Calculated properties

Formula & Symmetry & System & Theory & Remark & Result & measured \\
\hline
Al$_2$O$_3$ & R$\bar{3}$ & uniaxial [0001] strain of -1% & PBEsol & doubtful & directionally averaged hole effective mass (harmonic mean) 1.647 m_e & - \\
BaCaRu2O6 & Imm2 & - & HSEsol & - & net spin moment 0.40 μB/atom & - \\
maricite NaMnPO$_4$ & Pnma & ε$_{biax}$ = -0.5% in the (100) plane & r2SCAN & not the ground state & volume 11.8 Å³ per atom & unstrained NaMnPO4 (Pnma): volume = 11.46 Å³/atom (diffraction) \\
HfVTi$_2$O$_8$ & Cmm2 & - & PBE & - & volume 11.1 Å³ per atom & - \\
Ba$_2$FeNiO$_6$ & P4/mmm & - & PBE & - & volume 12.6 Å³ per atom & - \\
Pr$_2$SnPb$_2$ & P4/mbm & - & PBEsol & - & formation energy from the elements -0.44 eV/atom & - \\
KFe$_4$Sb$_{12}$ skutterudite & - & - & PBE & - & volume 23.1 Å³ per atom & - \\
MgCo2O4 & Pmmn & -1.2% biaxial strain in the (100) plane & PBE & - & E$_{strain}$ 3.088 meV atom⁻¹; ⟨σ$_∥$⟩ (tension positive) -4.192 GPa & - \\
cubic BaTiO3 & Pm-3m & +1.5% shear strain between [001] and [110] & PBEsol & - & directionally averaged hole effective mass (harmonic mean) 1.084 m_e; E$_{strain}$ 1.117 meV atom⁻¹; shearing stress 1.909 GPa & - \\
HfZr$_2$NbN$_4$ & R3m & uniaxial [0001] strain of -1.5% & r2SCAN & - & volume 11.6 Å³ per atom & - \\
Zr$_3$GeO$_8$ & Amm2 & - & HSE06 & - & computed minimum direct band gap 4.117 eV & - \\
TiPdSi$_2$ & P2$_1$/m & ε$_{biax}$ = +2.4% in the (100) plane & LDA & - & electronic DOS in a window of about ±0.2 eV centered on the Fermi energy 0.350 states/eV per atom; E$_{strain}$ 9.241 meV atom⁻¹; ⟨σ$_∥$⟩ (tension positive) 4.186 GPa & - \\
Au$_2$Sb & P4/nmm & - & PW91 & - & electronic DOS in a window of about ±0.2 eV centered on the Fermi energy 0.440 states/eV per atom & - \\
Sn$_2$Ge$_3$SiN$_8$ & C2 & ε$_{biax}$ = +2.4% in the (001) plane & PBE & doubtful & directionally averaged hole effective mass (harmonic mean) 1.677 m_e & - \\
hcp V & - & - & PBE & - & mass density 6.079 g cm⁻³; average nearest-neighbor distance 2.620 Å; unit-cell parameter a 2.620 Å; c lattice constant 4.681 Å; average of the 12 shortest interatomic distances from the V site 2.703 Å & V (Im-3m): density = 6.1 g/cm³ (293 K) \\
SnGeSSe & Pm & - & LDA & doubtful: it includes the strain energy of another functional's geometry & formation energy from the elements -0.37 eV/atom & - \\
Li$_2$IrReO$_6$ & R3 & ε$_{biax}$ = -2% in the (0001) plane & SevenNet-0 (machine-learned potential) & - & volume 10.0 Å³ per atom & - \\
Sr$_2$TiFeO$_6$ & Fm$\bar{3}$m & - & r2SCAN & - & mass density 5.364 g cm⁻³; average nearest-neighbor distance 2.089 Å; unit-cell parameter a 7.743 Å; average of the 6 shortest interatomic distances from the Ti site 1.948 Å & - \\
SbIn$_2$Bi$_3$ & P$\bar{6}$m2 & ε$_{biax}$ = +1.5% in the (10$\bar{1}$0) plane & PBE & - & volume 32.6 Å³ per atom & - \\
Al$_6$PAs$_3$Sb$_2$ & Cm & - & PBE & - & m$_e$* 0.36 m_e & - \\
TaNbCN & P3m1 & ε$_{biax}$ = -0.5% in the (0001) plane & PBE & - & volume 10.9 Å³ per atom & - \\
GaB$_2$Al$_3$As$_6$ & P31m & - & PET-OMat-S (machine-learned potential) & - & formation energy from the elements -0.16 eV/atom & - \\
Co$_2$CuAl$_3$ & C2/m & - & EAM (force field) & doubtful: it relaxed to a cell whose proportions differ from the given one's by over 8%; without LO-TO splitting & highest-frequency Γ mode without LO–TO splitting 311 cm⁻¹ & - \\
LuYO$_3$ & P3m1 & - & PBEsol & - & formation energy from the elements -3.70 eV/atom & - \\
AgCuAl$_2$ & P4mm & - & PBE+SOC & - & computed energy band gap 0.00 eV & - \\
SbBiCl$_4$I$_4$ & Pmmm & keeping the SbNbCl$_4$I$_4$ lattice & PBE+D3(BJ) & - & electronic DOS in a window of about ±0.2 eV centered on the Fermi energy 0.466 states/eV per atom & - \\
Hf$_2$ZrV$_2$Se$_{10}$ & R3m & - & PBEsol & - & net spin moment 0.25 μB/atom & - \\
alpha-CsCl & Pm$\bar{3}$m & (111) plane strained biaxially by +1%, remaining dimensions unchanged & PBEsol & - & lowest ω$_{opt}$(Γ) (< 0 if imaginary) 85.11 cm⁻¹; orientationally averaged electronic relative permittivity ε$_r$,∞ 2.945; mean long-wavelength refractive index 1.716; birefringence Δn (n$_e$ − n$_o$) 0.003 & unstrained CsCl (Pm-3m): electronic permittivity = 2.6 (square of refractive index), refractive index = 1.64 (at 589.3 nm) \\
tetragonal Hf$_{2}$SrBaO$_{6}$ & P4/mmm, tetragonal & -2% uniaxial strain along [001] & AM05 & doubtful & directionally averaged hole effective mass (harmonic mean) 1.191 m_e & - \\
NaAsF$_4$ & R$\bar{3}$m & - & PET-MAD-S 1.6 (machine-learned potential) & - & bulk modulus B 66 GPa & - \\
WCu & P4/mmm & ε$_{biax}$ = -3% in the (001) plane & rev-vdW-DF2 & - & electronic DOS in a window of about ±0.2 eV centered on the Fermi energy 0.642 states/eV per atom; Fermi velocity averaged over the Fermi surface 5.729 10⁵ m/s; ⟨σ$_∥$⟩ (tension positive) -9.667 GPa & - \\
Ti$_8$C$_5$ & R$\bar{3}$m & (0001) plane strained biaxially by +1.5%, remaining dimensions unchanged & GFN1-xTB (tight binding) & - & E$_{strain}$ 8.378 meV atom⁻¹; ⟨σ$_∥$⟩ (tension positive) 6.886 GPa & - \\